According to r²SCAN+rVV10, Na2Pb2Se3 (C2/c) has a decomposition energy (negative if stable) of 62 meV/atom. At the DFT-PBE level, ScTi4Si3 (Cmcm) shows a volumetric mass density of 4.11 g/cm³, a decomposition energy (negative if stable) of 5 meV/atom, an E_coh per atom of 5.63 eV per atom and an electronic density of states at the Fermi level N(EF) of 0.60 per eV per atom. According to DFT (r2SCAN), MnPtGa (F-43m) has a largest atomic magnetic moment of 3.99 μ_B, a saturation magnetisation μ_0M_s of 0.00 T, an absolute DOS spin polarization at EF of 0.0 % and an energy of the lowest non-ferromagnetic order relative to the ferromagnetic state of -134 meV per magnetic atom. When it is measured, the saturation moment per atom is 1.06 μB (C1_b half-Heusler). According to r²SCAN+D4, GaTeCl (Pnnm) has a magnetic moment per atom of 0.00 μ_B/atom. According to hybrid DFT (HSE06), Mg2H3(BH4) (C2) has a magnetic moment per atom of 0.00 μ_B/atom. At the DFT (r2SCAN) level, LiMg2PS (R3m) shows a formation energy per atom of -1.14 eV per atom. According to DFT (r2SCAN), WOs8Pd (Amm2) has a formation energy per atom of 0.03 eV per atom. At the DFT-PBEsol level, RuMo2Se4 (P-1) shows a volumetric mass density of 6.97 g/cm³. According to r²SCAN+U, Fe3O4 (I41/amd) has a calculated minimum direct energy gap of 1.47 eV. At the DFT (r2SCAN) level, ThFeCo4 (P-6m2) shows a volumetric mass density of 10.04 g/cm³, a decomposition energy (negative if stable) of 90 meV/atom, an E_coh per atom of 4.97 eV per atom and an electronic density of states at the Fermi level N(EF) of 1.39 per eV per atom. At the hybrid DFT (HSE06) level, Rb3YCl6 (R-3c) shows a formation energy per atom of -2.31 eV per atom. According to DFT-PBE, Pr2RhGe2 (C2/m) (remark: 4f moments left out) has a magnetic moment per atom of 0.00 μ_B/atom. According to DFT (r2SCAN), W2ReB2 (P4/mbm) (no spin) has a volumetric mass density of 16.98 g/cm³, an E_coh per atom of 7.43 eV per atom and an electronic density of states at the Fermi level N(EF) of 0.54 per eV per atom. According to DFT (r2SCAN), Sr2CoO2Br2 (I4/mmm) has a volume of 20.0 Å³ per atom. At the HSEsol level, Rb3TaS4 (I-43m) shows a volume of 31.9 Å³ per atom. At the HSEsol level, NaTlSe2 (I4/mcm) shows a formation energy per atom of -0.63 eV per atom. At the DFT-PBE level, CaSiH6 (C2/c) shows a formation energy per atom of -0.17 eV per atom. At the hybrid DFT (HSE06) level, Mg2CrRuO6 (R3) shows an electronic band gap at the HSE06 level of 1.91 eV. According to DFT (r2SCAN), NaMgH2 (P4/mmm) has a magnetic moment per atom of 0.08 μ_B/atom. At the r²SCAN+U+rVV10 level, Tl2CoI4 (P21) shows a largest atomic magnetic moment of 2.58 μ_B, a saturation magnetisation μ_0M_s of 0.00 T and an energy of the lowest non-ferromagnetic order relative to the ferromagnetic state of -1 meV per magnetic atom. At the HSEsol level, defect chalcopyrite HgGa2Se4 (I-4) shows a calculated electronic band gap of 1.85 eV. Measurements on HgGa2Se4 (I-4) find a band gap of 1.95 eV. According to PBEsol+DMFT at 600 K with a fixed double counting, paramagnetic, CoSeS (P213) (double counting: fixed, kelvin: 600) has a DMFT gap in the paramagnetic phase of 0.0 eV, a mass enhancement m*/m from DFT+DMFT of 2.7, a γ per formula unit (DMFT) of 19.5 mJ/(mol K²), a largest screened local moment along one axis from paramagnetic DMFT of 0.8 μ_B and a largest equal-time local moment along one axis in DMFT of 1.52 μ_B. According to r²SCAN+U, CoPd2O4 (Imma) has a volumetric mass density of 6.79 g/cm³, a decomposition energy (negative if stable) of 129 meV/atom and an electronic density of states at the Fermi level N(EF) of 0.03 per eV per atom. According to HSEsol, K2SiAs2 (Ibam) has a formation energy per atom of -0.53 eV per atom.